Calculated properties

[r²SCAN] Ir3 Si2 (space group P-3m1), (0001)-plane biaxial strain: +2%: cell volume per atom = 14.4 Å3/atom
[r2SCAN+D3(BJ)] S2 Ti1 (space group C2/m): cell volume per atom = 21.7 Å3/atom; vs experimental value: S2 Ti1 (P-3m1): volume 18.96 Å³/atom (diffraction)
[r2SCAN+rVV10] B1 Fe1 (space group P-6m2), +0.75% [1-100] uniaxial strain: D(E) averaged from about 0.2 eV below to about 0.2 eV above E_F = 0.405 states/eV per atom, mean Fermi velocity ⟨v_F⟩ = 3.929 10⁵ m/s, energy relative to the unstrained structure = 0.563 meV/atom, uniaxial stress σ (positive in tension) = 3.029 GPa
[r²SCAN] Cr1 O6 Sb2 (space group P4_2/mnm): magnetization M = 0.34 μB/atom
[HSE06+BSE] RbBrF2 (space group R-3m): binding energy E_b of the lowest-energy direct exciton = 3.990 eV
[HSE] Lu2Si2O7 (space group C2/m), at 4.5 GPa: maximum distance from Lu to its first-shell neighbors = 2.253 angstrom, ΔV/V = -2.752 %
[PET-OMat-S (machine-learned potential)] TiNbNi2Cd2 (space group P-3m1) (remark: without LO-TO splitting): highest-frequency Γ mode without LO–TO splitting = 268 cm^-1
[MS-PBEl] Ga3PBi2 (space group P4/mmm): enthalpy of formation = 0.18 eV/atom
[GGA-PBEsol] Hg1 K1 Sb1 Sr1 (space group P-43m) (remark: doubtful): electron band mass = 0.51 m_e
[GGA-PBEsol] Ag3 Au5 Hf4 (space group I4mm): enthalpy of formation = -0.32 eV/atom
[GGA-PBEsol] Mg2 O8 Sb2 Sr1 (space group R-3), +2.25% biaxial strain in (0001), no Poisson relaxation: orientationally averaged effective hole mass (harmonic average) = 2.795 m_e, energy relative to the unstrained structure = 8.082 meV/atom, average of the two in-plane principal stresses (tension taken as positive) = 4.493 GPa
[HSE] Ni1 Pd1 Ru2 Sn4 Ta4 (space group I-4): cell volume per atom = 19.0 Å3/atom